DFT results

formula  symmetry  system  method  result  observed
BiSb3SeTe5  #8  -  r2SCAN+D3(BJ)  unit-cell edge length a 7.393 Å; b-axis lattice constant 4.269 Å; unit-cell parameter c 20.55 Å  -
TaMoCN  #187  -  PBEsol  unit-cell edge length a 3.614 Å; unit-cell parameter c 4.282 Å  -
HfTiSi4  #38  Ga-for-Si substitution (site 3 of 4), with 25% gallium  PBEsol  unit-cell edge length a 3.626 Å; b-axis lattice constant 3.628 Å; unit-cell parameter c 13.91 Å; average bond length at the dopant site (8 nearest neighbors) 2.670 Å; atomic volume change ΔΩ/Ω0 2.234 %  -
BAl3N4  #215  -  PBEsol  unit-cell edge length a 4.195 Å; density 3.325 g/cm³; average nearest-neighbour interatomic distance 1.735 Å; mean bond length at the B site for 4-fold coordination 1.649 Å  -
CuAl2-type AgIn2  -  Cd-for-In substitution, with 25% cadmium  r2SCAN  unit-cell edge length a 6.918 Å; unit-cell parameter c 5.556 Å; average bond length at the dopant site (15 nearest neighbors) 3.358 Å; atomic volume change ΔΩ/Ω0 -1.560 %  -
In8TeSSe6  #156  -  r2SCAN+D3(BJ)  unit-cell edge length a 4.042 Å; unit-cell parameter c 33.93 Å  -
AlVC2  #156  Zn-for-Al substitution (4-fold site), with 12.5% zinc and +2% equibiaxial strain parallel to (0001) in the ordered crystal's frame  PBEsol  unit-cell edge length a 3.465 Å; unit-cell parameter c 8.253 Å; average bond length at the dopant site (4 nearest neighbors) 2.133 Å; atomic volume change ΔΩ/Ω0 -0.232 %  -
Ta2Si  I4/mcm  Ge substituting for Si, 1 in 8  PBE  unit-cell edge length a 6.200 Å; unit-cell parameter c 5.104 Å; average bond length at the dopant site (10 nearest neighbors) 2.656 Å; atomic volume change ΔΩ/Ω0 0.588 %  -
pyrophanite (MnTiO3)  -  -  PBE  unit-cell edge length a 5.142 Å; unit-cell parameter c 14.33 Å  a = 5.155, c = 14.18 Å (pyrophanite, ilmenite type, 298 K, X-ray diffraction)
Mg2Hf3O8  #186  In-for-Mg substitution (4-fold site), 1 of 4 replaced  r2SCAN  unit-cell edge length a 6.361 Å; unit-cell parameter c 9.403 Å; average bond length at the dopant site (4 nearest neighbors) 2.215 Å; atomic volume change ΔΩ/Ω0 3.502 %  -
Sr2MnO4  #139  -  r2SCAN  unit-cell edge length a 3.787 Å; unit-cell parameter c 12.52 Å  a = 3.787, c = 12.496 Å (β, K2NiF4 type, data taken at 300 and 4.2 K, neutron powder diffraction)
RbO  #71  -  PBEsol  unit-cell edge length a 4.166 Å; b-axis lattice constant 5.931 Å; unit-cell parameter c 7.020 Å; density 3.885 g/cm³; average nearest-neighbour interatomic distance 2.148 Å; mean bond length at the Rb site for 6-fold coordination 2.815 Å  a = 4.201 Å (experimental cell quoted from Crystal Structures 1, on the paper's own axes), density = 3.6 g/cm³
ZrTaC2  #166  N-for-C substitution, 1 of 14 replaced  PBEsol  unit-cell edge length a 3.206 Å; unit-cell parameter c 15.79 Å; average bond length at the dopant site (6 nearest neighbors) 2.288 Å; atomic volume change ΔΩ/Ω0 -0.377 %  -
GaAlN2  #8  -  PBE  unit-cell edge length a 11.65 Å; b-axis lattice constant 3.173 Å; unit-cell parameter c 5.490 Å; density 4.626 g/cm³; average nearest-neighbour interatomic distance 1.918 Å; mean bond length at the Ga site for 4-fold coordination 1.964 Å  -
Zr3CN2  #139  O-for-N substitution, with 25% oxygen  r2SCAN  unit-cell edge length a 3.268 Å; unit-cell parameter c 13.94 Å; average bond length at the dopant site (6 nearest neighbors) 2.343 Å; atomic volume change ΔΩ/Ω0 -0.033 %  -
TiSiO4  #5  N-for-O substitution (site 1 of 2), biaxially strained by +0.5% in the (110) plane ({100} in cubic notation), 6.25% replaced by nitrogen  PBE  unit-cell edge length a 7.958 Å; b-axis lattice constant 7.991 Å; unit-cell parameter c 5.627 Å; average bond length at the dopant site (2 nearest neighbors) 1.798 Å; atomic volume change ΔΩ/Ω0 0.840 %  -
In5GaN6  P31m  -  r2SCAN  unit-cell edge length a 6.038 Å; unit-cell parameter c 5.626 Å  -
In3GaSbBi3  #25  Sn-for-In substitution (site 2 of 3), with 16.7% tin  rev-vdW-DF2  unit-cell edge length a 4.884 Å; b-axis lattice constant 4.887 Å; unit-cell parameter c 9.775 Å; average bond length at the dopant site (12 nearest neighbors) 3.511 Å; atomic volume change ΔΩ/Ω0 0.707 %  -
Ge5SiN8  #82  In-for-Ge substitution (site 2 of 2), 1 of 10 replaced  r2SCAN  unit-cell edge length a 6.865 Å; unit-cell parameter c 6.752 Å; average bond length at the dopant site (4 nearest neighbors) 2.088 Å; atomic volume change ΔΩ/Ω0 3.422 %  -
ZrSSe  -  sheet  PBE  unit-cell edge length a 3.741 Å; average nearest-neighbour interatomic distance 2.615 Å; separation of the outermost nuclei along the surface normal 3.026 Å; mean bond length at the S site for 3-fold coordination 2.567 Å  -
Sc2InGaO6  Cm  -  PBE  unit-cell edge length a 11.46 Å; b-axis lattice constant 3.217 Å; unit-cell parameter c 7.083 Å  -
InCu7O4  #12  N-for-O substitution (3-fold site), 1 of 8 replaced  r2SCAN  unit-cell edge length a 6.562 Å; b-axis lattice constant 5.824 Å; unit-cell parameter c 8.843 Å; average bond length at the dopant site (3 nearest neighbors) 1.813 Å; atomic volume change ΔΩ/Ω0 -1.786 %  -
AgSnSe2  #166  S-for-Se substitution, 1 of 14 replaced  PBE  unit-cell edge length a 4.058 Å; unit-cell parameter c 19.70 Å; average bond length at the dopant site (6 nearest neighbors) 2.800 Å; atomic volume change ΔΩ/Ω0 -0.795 %  -
Fe3Pt  -  (111)-oriented film, ca. 9 Å thick  PBE  unit-cell edge length a 5.286 Å; average nearest-neighbour interatomic distance 2.612 Å; separation of the outermost nuclei along the surface normal 6.457 Å  -
ZrO2  #137  -  PBE  unit-cell edge length a 3.620 Å; unit-cell parameter c 5.280 Å  a = 5.11 Å (tetragonal, face-centred fluorite-type cell)
RuCu2Al6  #164  Pd-for-Cu substitution, 1 of 8 replaced  PBEsol  unit-cell edge length a 4.037 Å; unit-cell parameter c 10.29 Å; average bond length at the dopant site (8 nearest neighbors) 2.551 Å; atomic volume change ΔΩ/Ω0 0.570 %  -
GeSiO4  #5  -  r2SCAN  unit-cell edge length a 8.972 Å; b-axis lattice constant 5.000 Å; unit-cell parameter c 8.934 Å; density 2.944 g/cm³; average nearest-neighbour interatomic distance 1.668 Å; interaxial angle β in the conventional cell 112.0 deg  -
Hf2Zr2N3  #160  W-for-Hf substitution (6-fold site), 1 of 8 replaced  PBE  unit-cell edge length a 3.220 Å; unit-cell parameter c 31.70 Å; average bond length at the dopant site (6 nearest neighbors) 2.243 Å; atomic volume change ΔΩ/Ω0 -0.777 %  -
GaAlSb2  #160  -  LDA  unit-cell edge length a 4.307 Å; unit-cell parameter c 21.12 Å  -
theta-CuGa2  -  Li-for-Cu substitution, 1 of 8 replaced  LDA  unit-cell edge length a 2.772 Å; unit-cell parameter c 5.748 Å; average bond length at the dopant site (12 nearest neighbors) 2.621 Å; atomic volume change ΔΩ/Ω0 0.241 %  -
Ge2Si3  Imm2  -  PBE  unit-cell edge length a 3.942 Å; b-axis lattice constant 3.944 Å; unit-cell parameter c 27.84 Å  -
BiSbTe3  #10  -  PBE+D3(BJ)  unit-cell edge length a 7.508 Å; b-axis lattice constant 4.326 Å; unit-cell parameter c 10.36 Å; density 7.263 g/cm³; average nearest-neighbour interatomic distance 3.052 Å; interaxial angle β in the conventional cell 104.0 deg  -